Computed values

HfNiGe2 (space group P4/nmm), (100) surface, 7.6 Å film; HISS+SOC; work function φ 4.29 eV
HfSn2GeO8 (space group Immm); r2SCAN; calculated largest Eg near the Fermi energy 2.191 eV; calculated highest occupied to lowest unoccupied eigenvalue gap 2.191 eV
Hf4S (space group P2/c); PBEsol; cell volume per atom 20.6 Å3/atom
HfV2WN2 (space group P4mm); MACE-MPA-0 (machine-learned potential); Hill-averaged shear modulus GH 116.2 GPa; Hill Young's modulus EH 305.4 GPa; C11 472.9 GPa; C12 216.4 GPa; C13 178.4 GPa; C33 386.8 GPa
chalcopyrite MgSiAs2, Sc substituting for Mg, 1/16 substitution; SCAN+rVV10 (remark: doubtful: it includes the strain energy of another functional's geometry); ΔE_sub 0.41 eV
Na3MoO3F3 (space group R3), neutral F vacancy, 30-atom cell; HSE06; calculated largest Eg near the Fermi energy 3.002 eV; calculated highest occupied to lowest unoccupied eigenvalue gap 1.429 eV; total spin moment ms of the cell 1 μ_B
Sc3HfAl8 (space group R3m), Y substituting for Sc (next to 12 Al, 1 Hf and 3 Sc), 1 in 12; HSE06; electronic density of states near the Fermi level (within about 0.4 eV) 0.367 states/eV per atom
tetragonal NiCr2O4; PBEsol (remark: doubtful); unit-cell parameter a 5.807 angstrom; lattice parameter c 8.208 angstrom [experiment: a = 5.834, c = 8.423 Å (polycrystal, X-ray diffraction)]
Ru2PtCuAl2 (space group P4/mmm), (1 1 0) surface plane, 8.5 Å slab; r2SCAN; mean nearest-neighbor separation 2.532 angstrom; geometric slab thickness excluding atomic radii 6.726 angstrom; shortest nearest-neighbor distance 2.479 angstrom
Pb2FeTaO6 (space group I4/m), (1 0 0) surface plane, 5.6 Å slab; LDA+U+SOC (remark: not the ground state; doubtful: it includes the strain energy of another functional's geometry); surface energy σ 0.62 J/m^2
Ta3V3Rh2 (space group R32), (10-10) surface plane, 4.0 Å slab; r²SCAN+SOC; work function φ 4.13 eV
Cu2ZrS3, two-dimensional crystal; HISS; electron affinity χ 4.39 eV
Ca2Y4Au4ZnAgIn6 (space group Imm2); r2SCAN; electronic density of states near the Fermi level (within about 0.4 eV) 0.349 states/eV per atom; E_mix (ref. CaY2Au2AgIn3 and CaY2Au2ZnIn3, both Imm2) -0.460 meV per atom
Mn3Cu4Ge2 (space group P-62m); PBEsol; cell volume per atom 12.4 Å3/atom
Cd4SnSe5 (space group I4/mmm), (0 0 1) surface plane, 14.2 Å slab; PBEsol; surface energy σ 0.35 J/m^2
IrPd5 (space group P-6m2), (11-20) surface, 5.5 Å film; vdW-DF3-opt2; work function φ 5.34 eV
La6Al2O (space group Fm-3m); r²SCAN+D3(BJ); electronic density of states near the Fermi level (within about 0.4 eV) 0.964 states/eV per atom
Mg2HfTiP4 (space group P-1); r2SCAN; crystallographic density Dx 4.619 g/cm³; mean nearest-neighbor separation 2.582 angstrom; average bond length from P to its 6 closest atoms 2.619 angstrom
TiMnRhSn (space group F-43m), Fe substituting for Mn, 1 in 8; GAM (remark: doubtful: the moment doesn't fit the electron count, so bands are partly filled on this k-mesh); calculated highest occupied to lowest unoccupied eigenvalue gap 0.000 eV
MgPd5Ag4 (space group P4/mmm), (101) surface, 6.2 Å film; r2SCAN; surface energy σ 1.49 J/m^2
Sc2TiZn6 (space group P6/mmm); PBEsol; formation energy -0.31 eV per atom
CaMn2SnO6 (space group R3), In substituting for Sn, 1 in 4; MS-PBEl (remark: doubtful: it includes the strain energy of another functional's geometry); ΔE_sub 0.46 eV
Ge-I, substitutional Ru, 1/54 substitution; r²SCAN+D3(BJ); calculated highest occupied to lowest unoccupied eigenvalue gap 0.146 eV
LaCo4B4 (space group P42/n), (0 0 1) surface plane, 7.5 Å slab; r²SCAN+rVV10; electronic density of states near the Fermi level (within about 0.2 eV) 0.589 states/eV per atom